monoclinic NaOH (110) surface, 9.4 Å thin film by AM05 => electron affinity χ 0.84 eV
In3Al2As4Sb (11-20) surface (R3m), 4.3 Å thin film by PET-OMat-S (machine-learned potential) => surface energy 0.37 J/m^2
cubic ZrO2 by r2SCAN meta-GGA => V/N 11.0 Å^3/atom; vs observed: volume = 11.34 Å³/atom (diffraction)
Sn2PtS4Se2, Sb dopant on a Se site (Sb(Se)) in a sheet, 1 of 6 replaced by RPBE (remark: doubtful) => net spin magnetisation per cell 1 Bohr magnetons
Al4HfZrC5 (R3m), neutral Al-site vacancy (V(Al)) (site 3 of 4), periodic cell with 33 atoms by GGA-PBEsol => mean density of states in a window of roughly ±0.4 eV centred on EF 0.267 states/eV per atom
Y2Sc2Si3 (11-20) surface (P-6m2), 4.7 Å thin film by GGA-PBE (remark: doubtful: the gap is so narrow that the bands may be crossed or inverted) => computed direct band gap 0.074 eV
InGaAl2O6 (Cm) by MACE-MPA-0 (machine-learned potential) => Voigt–Reuss–Hill shear modulus 70.76 GPa, E_Hill 183.4 GPa, Poisson's ratio (Hill) 0.296, speed of sound (longitudinal, polycrystalline) 7.007 km/s, polycrystalline shear wave velocity 3.772 km/s, Debye temperature (elastic) 560.9 K
In2Te2S (Cm) by GGA-PBEsol => mean density of states in a window of roughly ±0.2 eV centred on EF 0.093 states/eV per atom
LaYTe6 (Amm2), sheet, 1 layer by PBE+D3(BJ) => average nearest-neighbor distance ⟨dNN⟩ 3.128 Å, geometric thickness (center to center of the outermost atoms) 9.261 Å, unit-cell parameter a 4.330 Å
Sr2ZnN2 (I4/mmm), Bi dopant on a Sr site (Bi(Sr)), 1 of 10 replaced by GGA-PBEsol => substitutional energy 2.96 eV
MgCdZn2O4 (Amm2), Ag dopant on a Cd site (Ag(Cd)), 1 of 4 replaced by MS2 (remark: doubtful: it includes the strain energy of another functional's geometry) => substitutional energy 2.48 eV
Pb3ZrTi2O9 (Pm), neutral Zr on the Ti site (Zr(Ti)) (5-fold site), 30-atom supercell, referenced to the pure elements by GGA-PBEsol => energy of formation -0.64 eV
InGa2N3 (P3m1), neutral N-site vacancy (V(N)) (site 3 of 6), periodic cell with 36 atoms by GGA-PBE => computed widest gap in the density of states around EF 0.762 eV, computed HOMO-LUMO gap 0.000 eV
K2PtF6 (P-3m1), O dopant on a F site (O(F)), 16.7% O doping by GGA-PBEsol => computed HOMO-LUMO gap 0.037 eV
MoSeTe (P3m1), ultrathin sheet, layer count 4 by rev-vdW-DF2 (remark: doubtful) => ionization potential (IP) 5.69 eV
ZrSiC2 (P3m1), Nb dopant on a Zr site (Nb(Zr)) (site 1 of 3), 16.7% Nb doping by r2SCAN meta-GGA (remark: doubtful: the moment doesn't fit the electron count, so bands are partly filled on this k-mesh) => net spin magnetisation per cell 0.594 Bohr magnetons, largest local magnetic moment (spin contribution) 0.132 Bohr magnetons
4H-Ge, substitutional Ga (Ga(Ge)) (site 2 of 2), 12.5% Ga doping by r2SCAN meta-GGA => unit-cell parameter a 3.990 Å, cell length c 13.29 Å, average bond length at the dopant site (4 nearest neighbors) 2.472 Å, relative variation of the volume per atom 0.454 %
RuCoSi2 (110) surface (P4/mmm), 8.2 Å thin film by GGA-PBEsol => mean density of states in a window of roughly ±0.2 eV centred on EF 0.421 states/eV per atom
MoSi2-type FeAl2 (100) surface (I4/mmm), 7.4 Å thin film by GGA-PBEsol (remark: doubtful) => average nearest-neighbor distance ⟨dNN⟩ 2.466 Å, distance between the top and bottom atomic planes of the slab 6.018 Å, min. internuclear distance 2.402 Å
TiMo (Cmme), (010) surface, 9.1 Å film by GGA-PBE => mean density of states in a window of roughly ±0.2 eV centred on EF 1.418 states/eV per atom
BaLu2Zr (11-20) surface (P-6m2), 3.5 Å thin film by GGA-PBEsol => mean density of states in a window of roughly ±0.2 eV centred on EF 1.977 states/eV per atom
SrYTiB2O7 (R3) by SevenNet-0 (machine-learned potential) (remark: doubtful: the cell and its end members may not have kept one structure) => mixing enthalpy with respect to R32 SrTi2B2O7 and R32 SrY2B2O7 -21.37 meV/atom
CuGaTe2 (R-3m), Pb dopant on a Cu site (Pb(Cu)), 1 of 7 replaced by GGA-PBE => substitutional energy -0.11 eV
Al2AsP (P-4m2) by DFT-LDA => V/N 21.2 Å^3/atom
orthorhombic tridymite (SiO2) (C222_1) by GGA-PBEsol => unit-cell parameter a 5.001 Å, b 8.877 Å, cell length c 8.316 Å, volumetric mass density 2.162 g/cm3, average nearest-neighbor distance ⟨dNN⟩ 1.615 Å, min. internuclear distance 1.610 Å; vs observed: a = 5.034, b = 8.755, c = 8.212 Å (diffraction, on the paper's own axes), density = 2.26 g/cm³ (α-tridymite)
TiO2 (anatase), (110)-oriented surface, 4.0 Å thin film by GGA-PBE => electron affinity χ 4.17 eV; vs observed: TiO2 (anatase, I41/amd): electron affinity = 3.9 eV
TiRuO4 (P-42_1m) by r2SCAN meta-GGA => V/N 10.5 Å^3/atom
Mg3FeF8 (Cmmm), neutral F vacancy (site 3 of 3), 24-atom cell by GGA-PBEsol => net spin magnetisation per cell 7 Bohr magnetons, largest local magnetic moment (spin contribution) 3.566 Bohr magnetons
TiNbGa2 (110) surface (Pmmm), 4.5 Å thin film by PW91 => mean density of states in a window of roughly ±0.2 eV centred on EF 0.947 states/eV per atom
MoC (110) surface (F-43m), 11.5 Å thin film by GGA-PBE (remark: doubtful: it includes the strain energy of another functional's geometry) => surface energy 1.74 J/m^2
GaAlN2 (11-20) surface (P3m1), 9.4 Å thin film by GGA-PBEsol => electron affinity χ 3.54 eV
CdCl2, neutral Cd vacancy in a sheet, 36-atom cell by DFT-LDA => work function φ 8.07 eV